Calculated properties

half-Heusler MgAuSn (F-43m) by PBE => elastic stiffness coefficient c$_{44}$ 31.31 GPa, VRH Poisson's ratio 0.323, polycrystalline P-wave velocity 3.557 km s⁻¹, isotropic aggregate V$_{S}$ 1.818 km s⁻¹, Debye temperature derived from elastic moduli 213.3 K
trigonal Pb$_{3}$C$_{2}$Ge (P3m1) by PET-MAD-S 1.6 (machine-learned potential) => elastic stiffness coefficient c$_{44}$ 25.25 GPa
rhombohedral GaTlPAs (R3m) by PBE => elastic stiffness coefficient c$_{44}$ 27.01 GPa
trigonal ZnCaMgO$_{3}$ (P3m1) by MACE-MPA-0 (machine-learned potential) => elastic stiffness coefficient c$_{44}$ 16.62 GPa
Hf2TiMoN4 (R3m) by PET-OMAD-S (machine-learned potential) => elastic stiffness coefficient c$_{44}$ 166.8 GPa, VRH Poisson's ratio 0.305, polycrystalline P-wave velocity 5.998 km s⁻¹, isotropic aggregate V$_{S}$ 3.175 km s⁻¹, Debye temperature derived from elastic moduli 482.6 K
Y2Ni3PCl (R3m) by MACE-MPA-0 (machine-learned potential) (remark: doubtful: it relaxed to a cell whose proportions differ from the given one's by over 8%) => elastic stiffness coefficient c$_{44}$ 13.75 GPa
Ba2ZrPbO6 (P4/mmm) by MACE-MPA-0 (machine-learned potential) => elastic stiffness coefficient c$_{44}$ 60.07 GPa, VRH Poisson's ratio 0.272, polycrystalline P-wave velocity 5.536 km s⁻¹, isotropic aggregate V$_{S}$ 3.100 km s⁻¹, Debye temperature derived from elastic moduli 408.4 K
trigonal Hg$_{3}$Cd$_{3}$Se$_{2}$Te$_{4}$ (P3m1) by Stillinger-Weber (force field) => elastic stiffness coefficient c$_{44}$ 17.10 GPa
rock-salt ThS by r2SCAN => elastic stiffness coefficient c$_{44}$ 12.45 GPa, VRH Poisson's ratio 0.354
Ru2IrNi (P3m1) by PET-OMat-S (machine-learned potential) => elastic stiffness coefficient c$_{44}$ 99.43 GPa, VRH Poisson's ratio 0.293, polycrystalline P-wave velocity 5.639 km s⁻¹, isotropic aggregate V$_{S}$ 3.053 km s⁻¹, Debye temperature derived from elastic moduli 427.4 K
B2 AlNi by LAK => elastic stiffness coefficient c$_{44}$ 141.5 GPa, VRH Poisson's ratio 0.280, polycrystalline P-wave velocity 7.152 km s⁻¹, isotropic aggregate V$_{S}$ 3.951 km s⁻¹, Debye temperature derived from elastic moduli 571.9 K [experiment: C44 112.1 GPa (B2), Poisson's ratio 0.31 (single crystal, aggregate average of measured single-crystal constants)]
rhombohedral WHf$_{4}$Si$_{5}$ (R-3m) by MACE-MPA-0 (machine-learned potential) => elastic stiffness coefficient c$_{44}$ 98.02 GPa, VRH Poisson's ratio 0.328, polycrystalline P-wave velocity 4.354 km s⁻¹, isotropic aggregate V$_{S}$ 2.202 km s⁻¹, Debye temperature derived from elastic moduli 279.1 K
ScGaAlN3 (I4mm) by PET-MAD-S 1.6+D3(BJ) (machine-learned potential) => elastic stiffness coefficient c$_{44}$ 197.9 GPa
trigonal SnGe$_{11}$ (P3m1) by r2SCAN => elastic stiffness coefficient c$_{44}$ 40.02 GPa, VRH Poisson's ratio 0.207, calculated Vickers hardness (empirical relation) 7.269 GPa, polycrystalline P-wave velocity 4.946 km s⁻¹, isotropic aggregate V$_{S}$ 3.005 km s⁻¹, Debye temperature derived from elastic moduli 343.6 K
tetragonal MgAg$_{2}$GeS$_{4}$ (I-4) by PET-MAD-S 1.6 (machine-learned potential) => elastic stiffness coefficient c$_{44}$ 19.62 GPa
cubic Pt$_{3}$Sc (Pm-3m), lattice fixed to that of ScGa$_{3}$ by r2SCAN+rVV10 => elastic stiffness coefficient c$_{44}$ 94.22 GPa, VRH Poisson's ratio 0.289, polycrystalline P-wave velocity 4.136 km s⁻¹, isotropic aggregate V$_{S}$ 2.254 km s⁻¹, Debye temperature derived from elastic moduli 292.8 K
rutile VO2 (P42/mnm) by PET-OMat-S (machine-learned potential) (remark: doubtful: it relaxed to a cell whose proportions differ from the given one's by over 8%) => elastic stiffness coefficient c$_{44}$ 116.5 GPa, VRH Poisson's ratio 0.286
trigonal ZnCd$_{2}$SeTe$_{2}$ (P3m1) by Stillinger-Weber (force field) => elastic stiffness coefficient c$_{44}$ 20.07 GPa, VRH Poisson's ratio 0.299, polycrystalline P-wave velocity 3.710 km s⁻¹, isotropic aggregate V$_{S}$ 1.987 km s⁻¹, Debye temperature derived from elastic moduli 212.8 K
tetragonal Ge$_{2}$CO$_{2}$ (I-4m2) by MACE-MPA-0+D3(BJ) (machine-learned potential) => elastic stiffness coefficient c$_{44}$ 50.91 GPa, VRH Poisson's ratio 0.254
LiMgPdSn (F-43m) by vdW-DF-cx => elastic stiffness coefficient c$_{44}$ 63.96 GPa, VRH Poisson's ratio 0.281, polycrystalline P-wave velocity 4.512 km s⁻¹, isotropic aggregate V$_{S}$ 2.490 km s⁻¹, Debye temperature derived from elastic moduli 320.3 K
hexagonal GaTlSSe (P-6m2) by PET-OMat-S+D3(BJ) (machine-learned potential) => elastic stiffness coefficient c$_{44}$ 7.46 GPa
rhombohedral ordered Hg$_{0.5}$Zn$_{0.5}$S$_{0.5}$Te$_{0.5}$ (R3m) by PET-OMat-S (machine-learned potential) => elastic stiffness coefficient c$_{44}$ 16.78 GPa
tetragonal FeMnV$_{2}$ (P4/mmm) by SevenNet-l3i5 (machine-learned potential) => elastic stiffness coefficient c$_{44}$ 36.34 GPa, VRH Poisson's ratio 0.421, polycrystalline P-wave velocity 6.358 km s⁻¹, isotropic aggregate V$_{S}$ 2.351 km s⁻¹, Debye temperature derived from elastic moduli 348.6 K
tetragonal BiCdBaF (P4/nmm) by PET-MAD-S 1.6 (machine-learned potential) => elastic stiffness coefficient c$_{44}$ 20.05 GPa, VRH Poisson's ratio 0.293, polycrystalline P-wave velocity 2.813 km s⁻¹, isotropic aggregate V$_{S}$ 1.521 km s⁻¹, Debye temperature derived from elastic moduli 168.5 K
LiLaP2O7 (I-4m2) by MACE-MPA-0 (machine-learned potential) => elastic stiffness coefficient c$_{44}$ 53.60 GPa, VRH Poisson's ratio 0.252, polycrystalline P-wave velocity 7.212 km s⁻¹, isotropic aggregate V$_{S}$ 4.151 km s⁻¹, Debye temperature derived from elastic moduli 619.1 K
Li2CdPb (Fm-3m) by PBEsol => elastic stiffness coefficient c$_{44}$ 35.76 GPa, VRH Poisson's ratio 0.282
SnPbSi6 (P-42m), on the lattice of SnGeSi6 by MACE-MPA-0 (machine-learned potential) => elastic stiffness coefficient c$_{44}$ 29.54 GPa, VRH Poisson's ratio 0.387, polycrystalline P-wave velocity 5.469 km s⁻¹, isotropic aggregate V$_{S}$ 2.350 km s⁻¹, Debye temperature derived from elastic moduli 279.9 K
tetragonal GaTiLa$_{2}$O$_{6}$ (P4/mmm) by PET-OMat-S (machine-learned potential) => elastic stiffness coefficient c$_{44}$ 57.47 GPa, VRH Poisson's ratio 0.316, polycrystalline P-wave velocity 6.390 km s⁻¹, isotropic aggregate V$_{S}$ 3.317 km s⁻¹, Debye temperature derived from elastic moduli 479.7 K
graphite (C) (P63/mmc) by rev-vdW-DF2 => elastic stiffness coefficient c$_{44}$ 5.23 GPa, VRH Poisson's ratio 0.207 [experiment: C44 4 GPa (graphite, velocity of sound), Poisson's ratio 0.31 (graphite, polycrystal, 298 K, isotropic graphite, extrapolated to zero porosity)]
rhombohedral ordered IrGe$_{0.25}$Si$_{0.75}$ (R3) by PET-OMat-S (machine-learned potential) => elastic stiffness coefficient c$_{44}$ 70.18 GPa
trigonal BiCuSbCl (P3m1) by PET-MAD-S 1.6+D3(BJ) (machine-learned potential) => elastic stiffness coefficient c$_{44}$ 12.28 GPa, VRH Poisson's ratio 0.305
hexagonal AlInTe$_{3}$ (P6$_{3}$/mmc) by SevenNet-0 (machine-learned potential) => elastic stiffness coefficient c$_{44}$ 8.61 GPa, VRH Poisson's ratio 0.448